As measured, LaNbO4 (monoclinic fergusonite, C2/c) has a band gap of 4.35 eV (powder, UV-vis diffuse reflectance). tetragonal LaNbO4 (lanthanum niobate) (space group I4_1/a) was studied in HSE, where its calculated band gap equals 5.74 eV.

Within r²SCAN, rhombohedral ordered Sc0.75In0.25N (space group R-3m) is found to have a Debye temperature from elastic constants of 734.3 K.

Within LDA, cubic MnS2 (manganese disulfide) (space group Pa-3) (ferromagnetic (001) planes stacked antiferromagnetically) (remark: doubtful: it includes the strain energy of another functional's geometry) is found to have a total energy relative to the ferromagnetically initialized calculation of 17.75 meV per Mn atom.

Within GGA-PBE, rhombohedral ordered Ga0.5Al0.5As0.5Sb0.5 (space group R3m) is found to have a bulk elastic modulus of 54 GPa.

In experiments on CuAlO2 (delafossite, R-3m) at ambient pressure, the highest zone-centre phonon is 767 cm⁻¹ (powder, Raman spectroscopy). Within GGA-PBEsol, 2H delafossite copper aluminum oxide (at 5 GPa) (remark: without LO-TO splitting) is found to have an ω_max(Γ) of 858 1/cm.

Within SevenNet-0 (machine-learned potential), Sr2PbSnO6 (space group P4/mmm) is found to have a V/N of 14.8 A^3/atom.

monoclinic NiIrCl6 (space group C2) (uniaxial strain ε = -4.5% along [100]) was studied in rev-vdW-DF2, where its magnetic moment equals 0.12 μ_B/atom.

CSi2 (space group C2/m) was studied in AM05, where its density of states within about 0.4 eV of the Fermi energy equals 0.292 states/eV per atom.

Within PET-MAD-S 1.6 (machine-learned potential), monoclinic ordered KTa0.5Nb0.5O3 (space group Pm) (-2.25% isotropic strain within the (001) plane) (remark: without LO-TO splitting) is found to have an ω_max(Γ) of 813 1/cm.

Experimentally, PbAs2S4 (Pnma) at ambient pressure has a volume of 23.16 Å³/atom (diffraction). PbAs2S4 (space group Pnma) (at 8 GPa) was studied in PET-OMat-S (machine-learned potential), where its V/N equals 19.8 A^3/atom.

Within PET-OMat-S (machine-learned potential), orthorhombic Li2La2SnSi2 (space group Cmc2_1) is found to have a minimum optical phonon frequency ω_min at the Γ point (imaginary modes negative) of 54.98 1/cm.

Within GFN1-xTB (tight binding), monoclinic ordered Sn0.125Si0.875C (space group Pm) (sheared by +1.5% between the [010] and [100] axes) is found to have an electron effective mass m* of 0.54 m0.

Within r²SCAN, TiP-type molybdenum monocarbide is found to have a V/N of 10.4 A^3/atom.

Experiment gives PtFe (P4/mmm) an ordered moment of 2.8 μB (for Fe). cubic PtFe (space group Pm-3m) was studied in r²SCAN (remark: not the ground state), where its maximum spin magnetic moment on a single atom equals 3.289 μ_B.

Mn2FeO3 (space group P-3m1) was studied in revPBE, where its magnetic moment equals 0.00 μ_B/atom.

NaLiSi2 (space group Imm2) was studied in GGA-PBE, where its formation energy from the elements equals 0.26 eV per atom.

Within PET-OMat-S (machine-learned potential), Sc2FeAlO6 (space group R3) is found to have a minimum optical phonon frequency ω_min at the Γ point (imaginary modes negative) of 196.2 1/cm.

ZrN (space group Fm-3m) (at 10 GPa) was studied in revPBE, where its density of states within about 0.2 eV of the Fermi energy equals 0.326 states/eV per atom and its average electron speed at the Fermi level equals 10.34 10⁵ m/s.

orthorhombic RuPd2Ir3Si3 (space group Amm2) was studied in r²SCAN, where its density of states within about 0.2 eV of the Fermi energy equals 0.668 states/eV per atom.

Within HSE06@PBE, trigonal ordered MoSe0.5S1.5 (space group P3m1) (-0.8% isotropic strain within the (0001) plane) is found to have a calculated Eg (direct) of 1.866 eV.

Within GGA-PBE, tetragonal TiNbC2 (space group P4/mmm) is found to have a lattice parameter a of 3.127 Å, a lattice constant c of 4.399 Å, a calculated density of 6.360 g/cm3 and an average nearest-neighbor distance of 2.200 Å.

As measured, TiO2 (phase not stated) has a band gap of 3.2 eV (bulk). Within r2SCANh, cubic TiO2 (titanium dioxide) (space group Fd-3m) is found to have a calculated band gap of 4.67 eV.

Within MACE-MPA-0+D3(BJ) (machine-learned potential), InAlO3 (space group R32) is found to have a minimum optical phonon frequency ω_min at the Γ point (imaginary modes negative) of 150.8 1/cm.

Within PBE+U, rhombohedral Na2VSi3O9 (space group R3) is found to have a maximum spin magnetic moment on a single atom of 1.020 μ_B.

Experimentally, Ti (P63/mmc) has a = 2.95, c = 4.686 Å and a density of 4.51 g/cm³ (hex). hexagonal close-packed titanium was studied in GGA-PBE, where its lattice parameter a equals 2.938 Å, its lattice constant c equals 4.653 Å, its calculated density equals 4.569 g/cm3, its average nearest-neighbor distance equals 2.879 Å, its minimum first-shell coordination distance d_min of Ti equals 2.879 Å and its maximum distance from Ti to its first-shell neighbors equals 2.938 Å.

HfSSe (space group R3m) (+2.4% uniaxial strain along [1-100]) was studied in r2SCAN+D3(BJ), where its V/N equals 23.8 A^3/atom.

Na4MoWO8 (space group F-43m) was studied in HSE06@PBE, where its calculated Eg (direct) equals 6.431 eV.

Within GGA-PBE, NdFe4Sb12 skutterudite is found to have a formation energy from the elements of -0.19 eV per atom.

Within PBE+U, orthorhombic Li2MgNiF7 (space group Imma) is found to have a formation energy from the elements of -2.85 eV per atom.

A two-dimensional crystal of ordered GeTe0.5Se0.5 was studied in LDA, where its electron effective mass m* equals 0.11 m0.

tetragonal Ti4CoNiCu2 (space group P4mm) (+3.6% biaxial strain parallel to (110), zero out-of-plane strain) was studied in r²SCAN, where its density of states within about 0.2 eV of the Fermi energy equals 0.798 states/eV per atom, its degree of spin polarisation around EF equals -15.90 % and its maximum spin magnetic moment on a single atom equals 1.627 μ_B.

Within LDA, tetragonal Ni5Zn4Ga (space group P4/m) (remark: doubtful: it includes the strain energy of another functional's geometry) is found to have a formation energy from the elements of -0.27 eV per atom.